Computed values

## braunite (Mn$_{7}$SiO$_{12}$)
r²SCAN+U, at 300 K with vibrations results
finite-temperature volume V at 300 K (r²SCAN+U, vibrations included): 10.64 Å^3/atom
experiment: volume 10.33 Å³/atom (diffraction)

## Ti2VO4 (C2/m)
r²SCAN+U, at 300 K with vibrations results
finite-temperature volume V at 300 K (r²SCAN+U, vibrations included): 11.28 Å^3/atom

## Cu5O2(AsO4)2 (P-1)
r²SCAN+U, at 300 K with vibrations results
finite-temperature volume V at 300 K (r²SCAN+U, vibrations included): 11.71 Å^3/atom

## PbNiF$_{6}$ (R$\bar{3}$)
r²SCAN+U, at 300 K with vibrations results
finite-temperature volume V at 300 K (r²SCAN+U, vibrations included): 13.76 Å^3/atom
experiment: volume 13.71 Å³/atom (diffraction)

## calcite-type FeBO3 (R-3c)
r²SCAN+U, at 300 K with vibrations results
finite-temperature volume V at 300 K (r²SCAN+U, vibrations included): 9.11 Å^3/atom
experiment: volume 8.95 Å³/atom (diffraction)

## Ni$_{2}$IO$_{6}$ (C2)
r²SCAN+U, at 300 K with vibrations results
finite-temperature volume V at 300 K (r²SCAN+U, vibrations included): 10.62 Å^3/atom

## spinel CoCr2O4 (Fd-3m)
r²SCAN+U, at 300 K with vibrations results
finite-temperature volume V at 300 K (r²SCAN+U, vibrations included): 10.50 Å^3/atom
experiment: volume 10.34 Å³/atom (diffraction)

## Mg$_{2}$CoV$_{2}$O$_{8}$ (Cmce)
r²SCAN+U, at 300 K with vibrations results
finite-temperature volume V at 300 K (r²SCAN+U, vibrations included): 11.15 Å^3/atom

## Ni$_{2}$V$_{2}$O$_{7}$ (P2$_{1}$/c)
r²SCAN+U, at 300 K with vibrations results
finite-temperature volume V at 300 K (r²SCAN+U, vibrations included): 11.47 Å^3/atom
experiment: volume 11.33 Å³/atom (diffraction)

## Bi2FeGaO6 (R3)
r²SCAN+U, at 300 K with vibrations results
finite-temperature volume V at 300 K (r²SCAN+U, vibrations included): 12.52 Å^3/atom

## low-temperature tetragonal La$_{2}$NiO$_{4}$
r²SCAN+U, at 300 K with vibrations results
finite-temperature volume V at 300 K (r²SCAN+U, vibrations included): 13.83 Å^3/atom
experiment: volume 13.51 Å³/atom (diffraction)

## MgV4O10 (P-1)
r²SCAN+U, at 300 K with vibrations results
finite-temperature volume V at 300 K (r²SCAN+U, vibrations included): 12.28 Å^3/atom

## NiVF$_{6}$ (R$\bar{3}$)
r²SCAN+U, at 300 K with vibrations results
finite-temperature volume V at 300 K (r²SCAN+U, vibrations included): 12.32 Å^3/atom

## NiWO$_{4}$ (P2/c)
r²SCAN+U, at 300 K with vibrations results
finite-temperature volume V at 300 K (r²SCAN+U, vibrations included): 10.83 Å^3/atom
experiment: volume 10.65 Å³/atom (diffraction)

## CuZnW2O8 (P1)
r²SCAN+U, at 300 K with vibrations results
finite-temperature volume V at 300 K (r²SCAN+U, vibrations included): 11.16 Å^3/atom